Computed values

We ran DFT-r2SCAN on tetragonal Cs2LiBiO4 in I-4 and found that its cell volume per atom is 20 Å^3/atom.
We ran DFT-r2SCAN on ScCo in Pm-3m and found that its largest local moment is 1.18 μB, its magnetization is 0.00 T and its magnitude of the spin polarisation P at the Fermi energy is 0.0 %.
When monoclinic Sb2O2(CO3) in Cc is calculated with DFT-HSE06, the calculated direct band gap is 4.75 eV.
When orthorhombic AuSH in Aem2 is calculated with DFT-HSE06, the calculated direct band gap is 2.72 eV.
We ran DFT-r2SCAN on monoclinic NaSbS2 in Pm and found that its E_form is -0.8 eV atom⁻¹.
When trigonal SbSI in P3m1 is calculated with derived from G0W0@r2SCAN (with r2SCAN's spin-orbit coupling added), the calculated absolute deviation of the G0W0 bandgap with spin-orbit coupling from 1.7 eV is 0.08 eV.
When hexagonal BP3N6 in P63/m is calculated with DFT-r2SCAN, the net magnetization is 0.0 μ_B/atom.
Experimentally, NdAuSb (P63/mmc) has a volume of 24.94 Å³/atom (295 K, diffraction). When NdAuSb in P63/mmc is calculated with DFT-r2SCAN, the cell volume per atom is 26 Å^3/atom.